First-principles data

PET-OMAD-S (machine-learned potential) predicts that NaAlSi in P4/nmm, No. 129 has a Hill shear modulus of 21.56 GPa, an isotropic Young's modulus in the Voigt–Reuss–Hill (VRH) scheme of 54.51 GPa, a C$_{11}$ of 77.45 GPa, a C$_{12}$ of 34.64 GPa, a C$_{13}$ of 19.06 GPa and a C$_{33}$ of 55.55 GPa.

MACE-MPA-0 (machine-learned potential) gives LaTi$_2$PdIr in I4mm, No. 107 a bulk modulus B$_0$ of 104 GPa.

r²SCAN predicts that MgPd3Cu2 in P-3m1 has a lowest optical-branch frequency at the BZ center (negative for an imaginary mode) of 97.00 cm-1.

r²SCAN gives HgMoO4 in C2/c (+1.2% biaxial strain in the (100) plane) a b of 6.210 Å, a cell parameter along the c axis of 5.200 Å, a crystallographic density D$_x$ of 7.131 g/cm^3, a mean nearest-neighbour (NN) spacing of 1.845 Å, a minimum first-shell coordination distance d$_{min}$ of Mo of 1.720 Å and a longest Mo bond length in the first coordination shell of 1.940 Å. When HgMoO4 (C2/c) is measured, a = 11.282, b = 6.055, c = 5.154 Å (structure determination, on the paper's own axes).